Simulation summary

cerium cobalt boride (CeCo3B2) in P6/mmm, No. 191
functional: r2SCAN meta-GGA
cohesive energy: 5.48 eV per atom

C15 HfZn2
functional: r2SCAN+rVV10
unit cell dimension a: 7.257 angstrom
experiment: a = 7.32 Å (diffraction)

copper manganese oxide (CuMnO2) in C2/m, No. 12
functional: r2SCAN+rVV10
spin moment of manganese: 3.25 Bohr magnetons
experiment: ordered moment 3.03 μB (for Mn, 4 K, neutron powder diffraction)

BaTe4O9 in C2/c, No. 15
functional: DFT-LDA
volume per atom: 15.8 Å³ per atom
experiment: volume 16.88 Å³/atom (293 K, diffraction)

C12A7 in I-4, No. 82
functional: r2SCANh
remark: the highest of several in any direction
LO phonon frequency at Γ: 945 cm^-1

europium(III) tungstate in C2/c, No. 15
functional: HSE06+D3
remark: D3 may have made this false
magnetization M: 0.71 μ_B/atom

fcc calcium in Fm-3m, No. 225
functional: PBE0
orientation-averaged shear modulus G: 11.4 GPa
Young's modulus (isotropic average): 28.1 GPa
polycrystalline Poisson's ratio ν: 0.230
C11: 24.4 GPa
C12: 13.8 GPa
C13: 13.8 GPa
experiment: shear modulus 7.35 GPa, Young's modulus 19.6 GPa (α (fcc)), Poisson's ratio 0.31 (polycrystal, 295 K), C11 22.8 GPa (single crystal), C12 18 GPa

niobium in Im-3m, No. 229
functional: vdW-DF3-opt2
volume per atom: 17.8 Å³ per atom
experiment: volume 17.98 Å³/atom (diffraction)

cesium metavanadate in Pbcm, No. 57, geometry: r2SCAN
functional: PBE0
remark: it relaxed far from the starting structure
calculated min. direct gap: 5.52 eV

Ba2InSbSe5 in Cmc21
functional: HSEsol
formation energy from the elements: -1.35 eV per atom

ZnSO4·7H2O in P212121, No. 19
functional: DFT-LDA
orientation-averaged shear modulus G: 14.3 GPa
Young's modulus (isotropic average): 37.8 GPa
polycrystalline Poisson's ratio ν: 0.323
C11: 50.7 GPa
C12: 28.0 GPa
C13: 28.7 GPa

Heusler Ni2HfAl in Fm-3m
functional: r2SCAN meta-GGA
cohesive energy: 5.47 eV per atom

Ta4AlC3 MAX phase
functional: DFT (PBE)
unit cell dimension a: 3.103 angstrom
lattice parameter c: 24.674 angstrom
experiment: a = 3.11, c = 24.1 Å (α, 413 MAX phase)

potassium gold tin sulfide (K2Au2SnS4) in P-1, No. 2
functional: HSE06 hybrid DFT
remark: it relaxed far from the starting structure
unit cell dimension a: 7.928 angstrom
unit-cell parameter b: 10.060 angstrom
lattice parameter c: 10.718 angstrom
α: 57.62 deg
lattice angle β: 67.20 deg
unit cell angle ∠(a, b): 54.11 deg

Hg3Se2Br2 in C2/m, No. 12
functional: r2SCAN meta-GGA
unit cell dimension a: 17.902 angstrom
unit-cell parameter b: 9.530 angstrom
lattice parameter c: 9.918 angstrom
lattice angle β: 90.61 deg
experiment: a = 17.529, b = 9.408, c = 9.775 Å (on the paper's own axes)

sphalerite zinc selenide
functional: AM05
orientation-averaged shear modulus G: 29.5 GPa
Young's modulus (isotropic average): 76.3 GPa
polycrystalline Poisson's ratio ν: 0.294
C11: 86.6 GPa
C12: 49.4 GPa
C13: 49.4 GPa
experiment: shear modulus 29 GPa (polycrystal, 298 K), Young's modulus 67.2 GPa (polycrystal, 298 K, chemical vapour deposited), Poisson's ratio 0.28 (zinc blende), C11 87.2 GPa (zinc blende), C12 48.8 GPa (cubic, 293 K)

Mn4Nb2O9 in P-3c1
functional: PBE0
static k value: 18.5
experiment: static permittivity 16 (at microwave frequency)

strontium digermanide in P-3m1, No. 164
functional: r2SCAN+D3
formation energy from the elements: -0.60 eV per atom

sodium aluminum germanide (NaAlGe) in P4/nmm, No. 129
functional: optB86b-vdW
unit cell dimension a: 4.161 angstrom
lattice parameter c: 7.354 angstrom
experiment: a = 4.163, c = 7.415 Å (anti-PbFCl type, tetragonal, XRD)

PbVO3Cl in Pnma, No. 62
functional: vdW-DF3-opt2
formation energy from the elements: -2.06 eV per atom

lithium trivanadate in P21/m, No. 11
functional: r2SCAN+D3
remark: the highest polar mode's
long-wavelength transverse optical (TO) phonon frequency: 1054 cm^-1

Ta2AlC MAX phase
functional: r2SCAN+D3
bulk modulus K: 214 GPa
experiment: bulk modulus 251 GPa (by compression in a diamond-anvil cell)

monoclinic cadmium metasilicate
functional: MACE-MPA-0 (a learned potential that was trained on PBE), at its own relaxed structure and not DFT's
formation energy from the elements: -2.07 eV per atom
experiment: formation enthalpy -1189 kJ/mol (monoclinic, 298 K)

tellurobismuthite (bismuth telluride)
functional: revTPSS
remark: without LO-TO splitting
maximum zone-center phonon frequency (no LO-TO splitting): 141 cm^-1
experiment: highest zone-centre phonon 133 cm⁻¹ (rhombohedral, 300 K, Raman)

Ti3SiC2 in P63/mmc
functional: HSE06+D3
orientation-averaged shear modulus G: 178 GPa
Young's modulus (isotropic average): 422 GPa
polycrystalline Poisson's ratio ν: 0.187
C11: 443 GPa
C12: 102 GPa
C13: 124 GPa
experiment: shear modulus 139 GPa, Young's modulus 320 GPa (approximate value), Poisson's ratio 0.2 (298 K)

rock salt chromium nitride in Fm-3m, No. 225
functional: OFR2
orientation-averaged shear modulus G: 178 GPa
Young's modulus (isotropic average): 438 GPa
polycrystalline Poisson's ratio ν: 0.230
experiment: Young's modulus 400 GPa (298 K); CrN (Fm-3m): Poisson's ratio 0.22 (film)

rutile MnF2 in P42/mnm
functional: BLYP
calculated min. direct gap: 2.29 eV
experiment: band gap 9.0 eV (rutile)

intermetallic LaV2Al20 in Fd-3m, No. 227
functional: HSEsol
magnetization M: 0.00 μ_B/atom

NaGe3P3 in Pmc21, No. 26
functional: B3LYP
volume per atom: 24.2 Å³ per atom
experiment: volume 22.51 Å³/atom (93 K, diffraction)

CdI2-type germanium diiodide
functional: r2SCAN0
calculated band-gap energy: 3.45 eV
experiment: band gap 2.59 eV (optical measurement)

Fe3C-type Pd3Si
functional: LAK
formation energy from the elements: -0.53 eV per atom
experiment: formation enthalpy -253 kJ/mol (298 K)

scheelite-type BaWO4 in I41/a
functional: HSE06 hybrid DFT
static k value: 9.1
experiment: static permittivity 8.2 (ceramic, microwave frequency, sintered)